Within DD-r2SCANH, MgGeN2 [R-3m] is found to have a theoretical direct band gap of 4.930 eV. Experiment gives MgGeN2 (Pna21) a band gap of 4.28 eV (film, optical transmittance). AlSn2TaO6 [Fm-3m] (using the ScSn2TaO6 cell parameters) was studied in DFT-PBEsol (remark: doubtful), where its absorption index k at 589 nm equals 0.207. ZrTiZnGa [I-4m2] (-3.6% biaxial strain in the (001) plane) was studied in DFT-PBEsol, where its average volume per atom equals 16 Å³/atom. Within HSE06+D3, CBrN [R3m] is found to have an electron band mass of 0.82 mₑ. Within EV93, Ag4Cd2Sn2SOTe6 [Cm] (remark: doubtful: so small a gap may close between the k-points) is found to have a theoretical energy gap of 0.0 eV. Fe2CoNiB4 [Amm2] (biaxially strained by +0.5% in the (010) plane) was studied in DFT-PBEsol, where its net spin moment equals 0.1 μ_B/atom. Within PET-OMat-S (machine-learned potential), ordered GaSb0.25P0.75 [P6_3mc] is found to have an average volume per atom of 23 Å³/atom. Within SCAN+rVV10, ordered Mg0.25Cd0.75S0.5Se0.5 [R3m] is found to have an average volume per atom of 26 Å³/atom. Within DFT (LDA), Cs2NaAgF6 [Fm-3m] is found to have a lowest zone-center optical phonon frequency (negative if imaginary) of 79.34 cm-1. Within PBEsol+DMFT, Cr3NbTi2N6 [P3m1] is found to have a theoretical energy gap of 0.0 eV. Within GFN1-xTB (tight binding), anatase TiO2 [I41/amd] (+3.38% shear strain between [001] and [100]) (remark: doubtful) is found to have an electron band mass of 1.12 mₑ. Experiment gives unstrained TiO2 (anatase, I41/amd) an electron mass of 1 m_e (smallest effective mass, slightly oxygen-deficient). Fe2Rh3Ge [P-3m1] was studied in DFT (LDA), where its ΔH_f equals -0.2 eV atom⁻¹.